tetragonal KCdSb [#129], (001) plane strained biaxially by -3% by PBE -> mean atomic volume 31.6 Å³ per atom
orthorhombic Sb₂AsClI₂ [#26] by LDA -> mean atomic volume 29.8 Å³ per atom
monoclinic Co₂Ni₂GeSi₃ [#6] by RPBE -> mean atomic volume 12.7 Å³ per atom
monoclinic Ta₂Nb₂Si₃Ge [#6], (001) plane strained biaxially by +1.5% by PET-OMat-S (machine-learned potential) -> mean atomic volume 16.6 Å³ per atom
Sn4Si3C [P3m1] by PBEsol -> mean atomic volume 24.2 Å³ per atom
triclinic V₂Ni₃P₂O₁₄ [#2] by PBE+U -> mean atomic volume 12.0 Å³ per atom
orthorhombic In₂GaP₃ [#44], +1.5% strain applied along the [100] axis by PBE+D3 -> mean atomic volume 24.3 Å³ per atom
orthorhombic FeSb₂S₄ [#62], pressure: 6 GPa by PET-MAD-S 1.6 (machine-learned potential) -> mean atomic volume 18.4 Å³ per atom [measured: FeSb2S4 (Pnma) at ambient pressure: volume 21.65 Å³/atom (diffraction)]